Computed values

| crystal | symmetry | case | functional | remark | result | lab value |
|---|---|---|---|---|---|---|
| ZrTeS4 | - | neutral Te vacancy in a sheet, 36-atom cell | HSE | - | calculated widest band gap in the vicinity of the Fermi level 1.461 eV; calculated occupied-unoccupied gap 0.130 eV | - |
| tetragonal CsKS | #129 | neutral vacant Cs site, 24-atom simulation cell | HSE | doubtful: the result may have an error that comes from the set-up or the analysis | calculated widest band gap in the vicinity of the Fermi level 3.259 eV | - |
| trigonal ordered InTe₀.₅Se₀.₅ | #156 | neutral vacant Se site (site 1 of 2), 32-atom simulation cell | HSE06+D3(BJ) | - | calculated widest band gap in the vicinity of the Fermi level 0.634 eV; calculated occupied-unoccupied gap 0.634 eV | - |
| trigonal MgZn₃S₂Te₂ | #156 | neutral vacant Mg site (next to 1 S and 3 Te), 48-atom simulation cell | r²SCAN | doubtful | calculated widest band gap in the vicinity of the Fermi level 0.707 eV | - |
| rhombohedral KB₂SbO₆ | #148 | substitutional P impurity at the Sb site, site fraction 1/4 | r²SCAN | - | calculated widest band gap in the vicinity of the Fermi level 4.396 eV; calculated occupied-unoccupied gap 4.396 eV | - |
| monoclinic Cd₃Zn₄O₇ | #8 | - | r2SCANh | - | calculated widest band gap in the vicinity of the Fermi level 0.969 eV; calculated occupied-unoccupied gap 0.969 eV | - |
| tetragonal zirconium monosulfide (ZrS) | #109 | substitutional Hf impurity at the Zr site, site fraction 1/18 | HISS+SOC | - | calculated widest band gap in the vicinity of the Fermi level 0.374 eV; calculated occupied-unoccupied gap 0.374 eV | undoped ZrS (NaCl type, Fm-3m): band gap 0 eV (a metal, no gap) |
| Si₂Se | - | two-dimensional crystal | HISS | - | calculated widest band gap in the vicinity of the Fermi level 1.023 eV; calculated occupied-unoccupied gap 1.023 eV | - |
| trigonal Zr₂SnPtSe₈ | #156 | - | B3LYP | - | calculated widest band gap in the vicinity of the Fermi level 0.987 eV; calculated occupied-unoccupied gap 0.987 eV | - |
| Dion–Jacobson layered perovskite CsBa₂Nb₃O₁₀ | - | neutral vacant O site (site 4 of 4), 32-atom simulation cell | DD-r2SCANH | doubtful: the moment doesn't fit the electron count, so bands are partly filled on this k-mesh | calculated widest band gap in the vicinity of the Fermi level 2.101 eV; calculated occupied-unoccupied gap 0.000 eV; M_tot per cell 1 Bohr magnetons; largest single-site spin moment (m_max) 0.161 Bohr magnetons | undoped CsBa2Nb3O10 (P4/mmm): band gap 3.25 eV (powder, diffuse reflectance) |
| rhombohedral RbYS₂ | #166 | substitutional Cs impurity at the Rb site, site fraction 1/7 | GGA-PBEsol | - | calculated widest band gap in the vicinity of the Fermi level 2.131 eV; calculated occupied-unoccupied gap 2.131 eV | RbYS2 (R-3m): band gap 4.04 eV (doped, band edge in photoluminescence excitation) |
| cubic Ba₂ZrTiO₆ | #225 | neutral interstitial F, 30-atom simulation cell | SOGGA | - | calculated widest band gap in the vicinity of the Fermi level 0.971 eV; calculated occupied-unoccupied gap 0.971 eV | undoped Ba2ZrTiO6 (alloy, Pm-3m): band gap 3.3 eV (diffuse reflectance) |